Calculated properties

Calculations on GeSb2Se4 [R3m] with r2SCAN (remark: doubtful: the gap is so narrow that the bands may be inverted) yield an electron effective mass m* of 0.66 m₀. With revPBE, we obtain for BaSrTi2O6 [P4mm] (+0.8% uniaxial strain along [110]) an electron effective mass m* of 0.59 m₀. With r2SCAN, we obtain for hexagonal CNa₂O₃ an electron effective mass m* of 0.61 m₀. With r2SCAN, we obtain for Mg3Zn2O5 [R-3m] an electron effective mass m* of 0.31 m₀. With r2SCAN, we obtain for triclinic Ga₈GeO₁₆Sn [P1̄] (biaxially strained by -3% in the (010) plane, cell otherwise fixed) an electron effective mass m* of 0.30 m₀. Calculations on rhombohedral S₃SiZn [R3c] with RPBE yield an electron effective mass m* of 0.16 m₀. With LDA, we obtain for zinc-blende SZn [F4̄3m] ((001)-plane biaxial strain: +2.4%) an electron effective mass m* of 0.16 m₀. Experimentally, unstrained SZn (F-43m) has an electron mass of 0.2 m_e (infrared cyclotron resonance in pulsed fields). With GLLB-SC, we obtain for a sheet of GeS₂Se₂Sn (uniaxially strained by -1.2% along a shortest lattice vector) an electron effective mass m* of 0.40 m₀.